Simulation summary

Crystal & Symmetry & System & Theory & Average volume per atom [Å³/atom] & expt. \\
\hline
MoSeTe & P-6m2 & P-6m2 order with 7% unlike pairs & PBE+D3(BJ) & 21.8 & - \\
MnCoF4 & Cmm2 & +0.8% uniaxial strain along [010] & MACE-MPA-0 (machine-learned potential) & 13.4 & - \\
TiSn3S8 & R-3m & -1% uniaxial strain along [1-100] & r²SCAN & 22.7 & - \\
Hf4SiC & Imma & - & GGA-PBEsol & 18.7 & - \\
PbNbSr2O6 & P4/mmm & at 12 GPa & GGA-PBEsol & 13.8 & - \\
BiCdBaF & P4/nmm & -2% uniaxial strain along [001] & r²SCAN & 26.7 & - \\
gallium(II) sulfide & R-3m & - & r2SCAN+D3(BJ)-ATM & 21.7 & GaS (P63/mmc): volume = 21.57 Å³/atom (diffraction) \\
Hf2TiMoN4 & P4mm & - & PET-OMat-S (machine-learned potential) & 10.9 & - \\
HgMgSe2 & R3m & - & GGA-PBEsol & 27.5 & - \\
CrPdO2 & C2/m & +1% biaxial strain in the (001) plane & GGA-PBEsol & 10.9 & - \\
ferroelectric LiTaO3 & R3c & -1% uniaxial strain along [11-20] & PET-MAD-S 1.6 (machine-learned potential) & 10.4 & unstrained LiTaO3 (R3c): volume = 10.57 Å³/atom (293 K, diffraction) \\
ZrHfAl4C5 & R3m & -2% biaxial strain in the (0001) plane & GGA-PBEsol & 11.4 & - \\
Ni2Co3Si10 & Immm & -2% biaxial strain in the (001) plane & r²SCAN & 12.3 & - \\
MnCo2 & P-3m1 & - & GGA-PBEsol & 10.1 & - \\
YScPb & I4/mmm & - & GGA-PBE & 27.5 & - \\
Zn4SeTe3 & R3m & - & PET-OMAD-S (machine-learned potential) & 26.6 & - \\
ZnCo3F8 & P2/m & +1.5% uniaxial strain along [010] & GGA-PBE & 12.1 & - \\
Hg3Mg5S4Se4 & R3m & - & GGA-PBE & 26.4 & - \\
platinum digermanide & Pnnm & - & r²SCAN & 17.7 & volume = 17.39 Å³/atom (diffraction) \\
fcc sodium & - & - & MACE-MPA-0 (machine-learned potential) & 36.5 & Na (Im-3m): volume = 37.71 Å³/atom (5 K, diffraction) \\
Al2GaPAs2 & P3m1 & -1% biaxial strain in the (0001) plane & WC & 21.8 & - \\
Si & C2/m & - & GGA-PBE & 21.3 & Si (Fd-3m): volume = 20.02 Å³/atom (diffraction) \\
Co4TiSc & F-43m & - & GGA-PBEsol & 12.2 & - \\
MoGeSi & I4mm & +1% biaxial strain in the (001) plane & GGA-PBE & 14.7 & - \\
Nb2LiNaO6 & R3 & - & PET-OMAD-S+D3(BJ) (machine-learned potential) & 11.1 & - \\
SrCaSn2O6 & I-42m & - & MACE-MPA-0 (machine-learned potential) & 13.3 & - \\
MoW3O12 & Pmm2 & +1.5% uniaxial strain along [010] & GGA-PBEsol & 14.0 & - \\
Mo3WTe8 & P-6m2 & -3% uniaxial strain along [11-20] & optB86b-vdW & 24.9 & - \\
příbramite (copper antimony diselenide) & Pnma & +2.4% biaxial strain in the (010) plane & PET-MAD-S 1.6 (machine-learned potential) & 25.0 & - \\
CuPbPF & P4/mmm & - & GGA-PBE & 19.6 & - \\
MoTi & Cmmm & - & r²SCAN & 15.8 & - \\
KLiTaNbO6 & R3 & - & GGA-PBE & 12.9 & - \\